DFT results

Ga7N2P5 (space group R3m) was studied in HISS, where its calculated E_g (direct) equals 0.376 eV.
Within DFT-HSE06, ZnSnF6 (space group R-3) is found to have a calculated E_g (direct) of 4.137 eV.
Within r2SCAN+D3(BJ), NaTlSe2 (space group R3m) is found to have a calculated E_g (direct) of 0.435 eV.
Within rSCAN, MgBeGeSiAs4 (space group I-4) is found to have a calculated E_g (direct) of 1.521 eV.
Within DFT-PBEsol, AuAsO4 (space group C2/c) (remark: doubtful: it relaxed to a cell whose proportions differ from the given one's by over 8%) is found to have a calculated E_g (direct) of 1.991 eV.
CsK2Cu3As2 (space group R-3m) was studied in DFT-PBEsol, where its calculated E_g (direct) equals 0.972 eV.
Within DD-r2SCANH, cubic KTaO3 (-2% uniaxial strain parallel to [111]) is found to have a calculated E_g (direct) of 4.748 eV. When unstrained KTaO3 (Pm-3m) is measured, the smallest direct gap is 4.15 eV (295 K, spectroscopic ellipsometry).
OsGe (space group P213) was studied in TM, where its calculated E_g (direct) equals 0.470 eV.
Within HISS+SOC, ZrGe2O6 (space group P-31m) (+4.5% shear, axes [11-20] and [0001]) is found to have a calculated E_g (direct) of 6.294 eV.
LuInSe2 (space group Amm2) was studied in DFT-HSE06, where its calculated E_g (direct) equals 0.271 eV.
Cs2GeSeTe (space group P21/m) was studied in optB88-vdW, where its calculated E_g (direct) equals 1.166 eV.
Within LDA+U, 2H-ScCuO2 (+3.38% shear, axes [0001] and [11-20]) is found to have a calculated E_g (direct) of 2.725 eV. In the lab, unstrained ScCuO2 (3-layer polytype, R-3m) shows an optical gap of 3.88 eV (powder, UV-vis absorption spectra).
Within DFT-HSE06, CdMg3O4 (space group R3m) is found to have a calculated E_g (direct) of 2.599 eV and a directionally averaged hole effective mass (harmonic mean) of 1.288 m_e.
Within DFT (LDA), Cs2AgRhCl6 (space group P-3m1) (+2% biaxial strain in the (10-10) plane, other dimensions held) is found to have a calculated E_g (direct) of 1.358 eV.
Within PBE0+SOC, Zn2HfTiO6 (space group R3) is found to have a calculated E_g (direct) of 5.778 eV, a Hill shear modulus of 87.16 GPa, an E_VRH of 229.0 GPa, a C11 of 346.1 GPa, a C12 of 166.1 GPa and a C13 of 134.7 GPa.
Mg2Si2P3Sb (space group C2) (on the lattice of Mg2Si2P3As) was studied in QSGW, where its calculated E_g (direct) equals 1.615 eV.
Within rMS-RPBEl, Cd2HgZnS4 (space group P3m1) is found to have a calculated E_g (direct) of 0.904 eV.
Within DFT-HSE06, Li2Cd2PAs (space group R3m) (lattice fixed to that of Li2Cd2PSb) is found to have a calculated E_g (direct) of 0.617 eV.
In5Ga2As3Sb4 (space group R3m) was studied in LC-ωPBE, where its calculated E_g (direct) equals 3.128 eV.
ScY3Ga2N6 (space group P3m1) (on the lattice of ScIn3Ga2N6) was studied in DFT-HSE06, where its calculated E_g (direct) equals 2.986 eV.
Within N12-SX, NaCdI3 (space group C2/m) (lattice fixed to that of AgCdI3) is found to have a calculated E_g (direct) of 3.019 eV.
Within DFT-HSE06, TlInSeCl6 (space group I-4) (lattice fixed to that of TlInSeBr6) is found to have a calculated E_g (direct) of 3.637 eV.
WO3 (space group Pbcm) (uniaxial strain ∥ [100]: +1.5%, transverse dimensions constant) was studied in HISS+SOC, where its calculated E_g (direct) equals 3.245 eV. Experiment gives unstrained WO3 (P21/c) a smallest direct gap of 3.5 eV (direct optical gap, photoelectrochemical).
Within DD-r2SCANH, BaTiNb2O8 (space group P-3m1) (+1.5% uniaxial strain parallel to [11-20]) is found to have a calculated E_g (direct) of 5.674 eV.
Ca4H6BrCl (space group C2/m) (+0.75% biaxial strain parallel to (010)) was studied in DD-RSH-CAM, where its calculated E_g (direct) equals 3.568 eV.
Within GW (G₀W₀@r2SCAN), Ga3Al2N5 (space group Imm2) is found to have a calculated E_g (direct) of 4.015 eV. In the lab, Al0.4Ga0.6N (alloy, wurtzite, P63mc) shows a band gap of 4.22 eV (film, 295 K, optical transmission).
Zn5Tl2S8 (space group I-4m2) was studied in DFT-HSE06, where its calculated E_g (direct) equals 1.739 eV.
Sr4As2O (space group I4mm) was studied in DD-RSH-CAM+SOC, where its calculated E_g (direct) equals 2.007 eV.
PbZnSn2Se4 (space group C2/m) (on the lattice of PbCdSn2Se4) was studied in DFT-HSE06, where its calculated E_g (direct) equals 1.062 eV.
Within DFT-r2SCAN, MgZnSe2 (space group Pmn21) is found to have a calculated E_g (direct) of 2.034 eV.
MgZnPbSnS4 (space group P2/m) was studied in r2SCAN0, where its calculated E_g (direct) equals 1.479 eV.
wurtzite CdS (space group P63mc) (-2.25% uniaxial strain parallel to [1-100]) was studied in DFT-PBEsol, where its calculated E_g (direct) equals 1.017 eV. In the lab, unstrained CdS (P63mc) shows a band gap of 2.5 eV.